Hf₃SSe₃Te₂ (space group P3m1) was studied in r2SCAN+D3(BJ), where its lowest optical phonon frequency at Γ (imaginary shown as negative) equals 16.49 cm⁻¹.

rocksalt YN (space group Fm-3m) ([001]–[110] shear strain: +2.4%) was studied in rVV10, where its E(ε) − E(0) equals 3.292 meV/atom and its stress in shear equals 2.942 GPa.

LiInSe₂ (space group R-3m) was studied in DFT (PBEsol), where its average volume per atom equals 21.1 Å^3/atom.

GeSi₃ (space group I-42d) (+3% strain along the [100] axis, no transverse cell relaxation) was studied in DFT (PBEsol), where its E(ε) − E(0) equals 8.358 meV/atom and its σ_uniaxial (tensile > 0) equals 4.279 GPa.

Al₅AsSb₄ (space group Imm2) was studied in HLE16 (remark: doubtful), where its direction-averaged optical dielectric constant equals 9.582 and its n_∞ (orientational average) equals 3.095.

Within hybrid DFT (HSE06), Y2Sc2AlN5 (space group R3m) (+1% uniaxial strain along [1-100]) is found to have a cell length a of 3.261 Å, a c-axis length of 39.38 Å, a mass density of 5.045 g cm⁻³, an average distance from each atom to its closest neighbor of 2.262 Å, a shortest Sc–neighbor distance in the first coordination shell of 2.256 Å and a d_max from Sc to its first coordination shell of 2.297 Å.

RbBaAs (space group F-43m) was studied in DFT (PBEsol), where its K_0 equals 23 GPa.

Within hybrid DFT (HSE06), CaSrNF (space group R3m) is found to have a calculated minimum direct band gap of 2.710 eV.

PbCd₂ZnSe₄ (space group Pm) (biaxially strained by +1.2% in the (001) plane) was studied in DFT (r2SCAN), where its average volume per atom equals 28.9 Å^3/atom.

Sc₃RuGaAl₂Ge₂ (space group Amm2) was studied in MN15-L, where its density of states within about 0.2 eV of the Fermi energy equals 0.235 states/eV per atom.

Within PET-MAD-S 1.6 (machine-learned potential), fluorite CdF₂ (space group Fm-3m) (uniaxial [111] strain of -1.5%) is found to have an average κ_L at 300 K of 4.727 W/m·K, a κ_L (⊥ c, 300 K) of 4.473 W/m·K, a c-axis κ_lat at 300 K of 5.235 W/m·K and an orientation-averaged phonon thermal conductivity at 300 K for isotopically pure material of 4.743 W/m·K. When unstrained CdF2 (Fm-3m) is measured, the thermal conductivity is 4.3 W/(m K) (300 K) and the thermal conductivity is 4.4 W/(m K) (300 K, steady-state longitudinal heat flow).

Within hybrid DFT (HSE06), La₃Zr₂N₄ (space group P-3m1) is found to have a density of states within about 0.2 eV of the Fermi energy of 0.334 states/eV per atom.

Within rVV10, PdSiS₃ (space group C2/m) is found to have a formation energy per atom of -0.62 eV/atom.

BaCa₂Y (space group P4/mmm) was studied in HSE03 (remark: without LO-TO splitting), where its highest-frequency Γ mode without LO–TO splitting equals 154 cm⁻¹.

Within PET-MAD-S 1.6 (machine-learned potential), Ga₂BP₃ (space group Cmc2₁) is found to have a polycrystalline longitudinal sound velocity of 7.047 km/s, a polycrystalline transverse sound velocity of 4.272 km/s and an elastic Debye temperature θ_D of 547.8 K.

Cs₂SiAsP (space group Ima2) was studied in hybrid DFT (HSE06), where its conduction-band effective mass equals 0.52 mₑ.

Within PET-OMat-S (machine-learned potential), TiMo2CN2 (space group P3m1) is found to have a G_VRH of 180.3 GPa, a modulus of elasticity (Hill average) of 451.1 GPa, a C11 of 542.4 GPa, a C12 of 178.9 GPa, a C13 of 153.0 GPa and a C33 of 666.4 GPa.

Within DFT (r2SCAN), In3GaP3Bi (space group Pmm2) (remark: without LO-TO splitting) is found to have a highest-frequency Γ mode without LO–TO splitting of 329 cm⁻¹.

Within SevenNet-l3i5 (machine-learned potential), NbNi6Ge (space group P-6m2) is found to have a G_VRH of 55.54 GPa, a modulus of elasticity (Hill average) of 152.7 GPa, a C11 of 288.2 GPa, a C12 of 168.3 GPa, a C13 of 151.6 GPa and a C33 of 306.2 GPa.

Within DFT (PBEsol), La₂CuZnAl₆ (space group P4mm) is found to have a room-temperature resistivity of 17.4 μΩ-cm.

Within hybrid DFT (HSE06), Ta₃WO₆ (space group R3) is found to have a formation energy per atom of -1.89 eV/atom.

Within hybrid DFT (HSE06), LiBiTe₂ (space group R-3m) is found to have a calculated band gap E_g of 1.59 eV.

Within HSE06+D3, H2HgF4 (space group C2/m) (at 6 GPa) is found to have a cell length a of 9.365 Å and a mass density of 6.542 g cm⁻³.

Within DFT (r2SCAN), LiBa₂CuO₄ (space group P4/mmm) is found to have a formation energy per atom of -2.02 eV/atom.

Within HSE06+D3, YHBrI (space group P6₃mc) (uniaxial [0001] strain of +2%) (remark: without LO-TO splitting) is found to have a highest-frequency Γ mode without LO–TO splitting of 1024 cm⁻¹.

Within DFT (PBEsol), Ba2Zn2Al (space group Immm) is found to have an elastic Debye temperature θ_D of 197.6 K.

Within HISS, Au₂Pt (space group Immm) (cell parameters taken from Rh₂Pt) is found to have a lowest optical phonon frequency at Γ (imaginary shown as negative) of 129.1 cm⁻¹.

MnPt₈ (space group I4/mmm) ([100]–[001] shear strain: +4.5%) was studied in hybrid DFT (HSE06), where its calculated band gap E_g equals 0.00 eV.

WV2TaC4 (space group Pmm2) was studied in DFT (PBEsol), where its lowest optical phonon frequency at Γ (imaginary shown as negative) equals 106.9 cm⁻¹.

MnCoTe (space group F-43m) was studied in hybrid DFT (HSE06), where its calculated band gap E_g equals 0.00 eV.

ZnCd₃SeTe₃ (space group R3m) was studied in DFT (PBEsol), where its average volume per atom equals 31.1 Å^3/atom.

Cu₂In (space group Cmcm) (+1.5% equibiaxial strain in (001), other strain components zero) was studied in hybrid DFT (HSE06), where its calculated band gap E_g equals 0.00 eV.